Experimentally, MgAgAs (F-43m) has a volume of 20.25 Å³/atom (diffraction). We ran r²SCAN+rVV10 on MgAgAs (space group Pnma) and found that its volume per atom is 19.3 Å³/atom.
We ran r²SCAN+rVV10 on Sc7Zr2S11 (space group P-1) and found that its volume per atom is 19.0 Å³/atom.
We ran r²SCAN+rVV10 on Sn₃Co₃As₄ (space group Pc, No. 7) and found that its volume per atom is 17.8 Å³/atom.
We ran r²SCAN+rVV10 on InCr2BS6 (space group C2/m) and found that its volume per atom is 18.9 Å³/atom.
When Sn₃Pd₄Mn₅ (space group I4/mmm, No. 139) is calculated with r2SCAN meta-GGA, the volume per atom is 16.4 Å³/atom.
When Al₄Co₃Fe (space group P4/mmm, No. 123) is calculated with r2SCAN meta-GGA, the volume per atom is 11.6 Å³/atom.
We ran r2SCAN meta-GGA on BeScCF (space group P6₃mc, No. 186) and found that its volume per atom is 10.6 Å³/atom.
When NiGaAl (space group F-43m) is calculated with r2SCAN meta-GGA, the volume per atom is 14.8 Å³/atom.
When RuNaO₃ (space group R-3c, No. 167) is calculated with r2SCAN meta-GGA, the volume per atom is 10.8 Å³/atom.
We ran LAK on Mg2ZnP2 (space group P21/m) and found that its volume per atom is 19.1 Å³/atom.
When HfTiSe3 (space group R-3) is calculated with r²SCAN+rVV10, the volume per atom is 22.5 Å³/atom.
When SnGeO₄ (space group I4₁/a, No. 88) is calculated with r²SCAN+rVV10, the volume per atom is 10.6 Å³/atom.